Computed values

With HISS, we obtain for Mn2AlB2 MAB phase (space group Cmmm) (+1.2% biaxial strain in the (100) plane) (remark: doubtful) a V/N of 9 Å³/atom. Experiment gives unstrained Mn2AlB2 (Cmmm) a volume of 9.35 Å³/atom (diffraction). Calculations on orthorhombic Ga7N3As3Sb (space group Imm2) with SOGGA11 yield a V/N of 18 Å³/atom. Calculations on tetragonal Rb2CaF2I2 (space group I4/mmm) with OFR2 yield a V/N of 28 Å³/atom. With SCAN, we obtain for AgHgF3 (space group Pm-3m) a V/N of 18 Å³/atom. Calculations on MoCo4Cu (space group I422) with PET-OMat-S (machine-learned potential) yield a V/N of 13 Å³/atom. With BEEF-vdW, we obtain for tetragonal Pt5NiZn4 (space group P4/mmm) a V/N of 15 Å³/atom. Calculations on anti-ReO3 copper(I) nitride with GAM yield a V/N of 15 Å³/atom. Experiment gives Cu3N (Pm-3m) a volume of 13.87 Å³/atom (diffraction). With PET-OMat-S (machine-learned potential), we obtain for Fe3B (space group Pnma) (+1% biaxial strain in the (010) plane) a V/N of 10 Å³/atom. With CHGNet 0.3.0 (machine-learned potential), we obtain for tetragonal Mg2Zr2Mn (space group I4/mmm) a V/N of 20 Å³/atom. With PET-MAD-S 1.6 (machine-learned potential), we obtain for tetragonal Rh4CuZnGa2 (space group P4/mmm) (P4/mmm ordering, 100% unlike pairs) a V/N of 13 Å³/atom. Calculations on tetragonal BaMn2Sn2 (space group I4/mmm) with hybrid DFT (HSE06) yield a V/N of 27 Å³/atom. With HSE06+D3, we obtain for triclinic C18H22Al2O4Se2 (space group P-1) (at 2 GPa) a V/N of 10 Å³/atom. Experimentally, C18H22Al2O4Se2 (P-1) at ambient pressure has a volume of 11.39 Å³/atom (163 K, diffraction). With PET-MAD-S 1.6 (machine-learned potential), we obtain for monoclinic Zn6S2Se3Te (space group Pm) a V/N of 23 Å³/atom. Calculations on bcc tantalum with MS-B86bl yield a V/N of 18 Å³/atom. In experiments on it, the volume is 18.06 Å³/atom (diffraction). With DFT-PBEsol, we obtain for cubic As4SiS8 (space group F-43m) (at 4.5 GPa) a V/N of 20 Å³/atom. With DFT (LDA), we obtain for rhombohedral S (space group R-3) (+0.75% biaxial strain in the (0001) plane) a V/N of 20 Å³/atom. Experimentally, unstrained S (R-3) has a volume of 24.10 Å³/atom (diffraction). Calculations on orthorhombic TaW5Mo (space group Fmm2) with MACE-MPA-0 (machine-learned potential) yield a V/N of 16 Å³/atom. Calculations on orthorhombic TiV2Co (space group Immm) with r2SCAN+rVV10 yield a V/N of 13 Å³/atom. Calculations on stannite Ag2ZnSiSe4 (space group I-42m) with CAM-B3LYP yield a V/N of 25 Å³/atom. Calculations on hexagonal RbCdCO3F (space group P-6m2) with PBEsol+D3(BJ) yield a V/N of 14 Å³/atom. In experiments on RbCdCO3F (P-6c2), the volume is 15.23 Å³/atom (293 K, diffraction). Calculations on orthorhombic CH3Cl (space group Cmc21) (at 6 GPa) with HSE06+D3 yield a V/N of 9 Å³/atom. With DFT (r2SCAN), we obtain for orthorhombic Ti3MoAl2 (space group Cmmm) (ε_biax = +1.5% in the (100) plane) a V/N of 16 Å³/atom. Calculations on WGe2 (space group I4/mmm) (+3.6% biaxial strain in the (001) plane) with WC yield a V/N of 16 Å³/atom. With DFT (r2SCAN), we obtain for orthorhombic FeGe2SeTe2 (space group Immm) (remark: not the ground state) a V/N of 24 Å³/atom. Calculations on orthorhombic LiScInAl (space group Pmmm) with SCAN+rVV10 yield a V/N of 19 Å³/atom. With WC, we obtain for chalcopyrite AgAlSe2 (space group I-42d) a V/N of 24 Å³/atom. Experiment gives it a volume of 23.83 Å³/atom (diffraction). With DFT-PBEsol, we obtain for cubic Ti2MoCu (space group Fm-3m) a V/N of 15 Å³/atom. With DFT-PBEsol, we obtain for NpI3 (space group P63/m) a V/N of 36 Å³/atom. Calculations on trigonal ordered In0.75Al0.25P0.75As0.25 (space group P3m1) (ε_biax = -1.5% in the (0001) plane) with r2SCAN+D4 yield a V/N of 24 Å³/atom. With DFT (LDA), we obtain for trigonal BiS (bismuth monosulfide) (space group P-3m1) a V/N of 26 Å³/atom. Calculations on orthorhombic ordered Mg0.75Zn0.125Cd0.125Ni (space group Cmmm) with DFT (r2SCAN) yield a V/N of 13 Å³/atom. With DFT-PBEsol, we obtain for tetragonal Pu2Rh2In (space group P4/mbm) a V/N of 20 Å³/atom.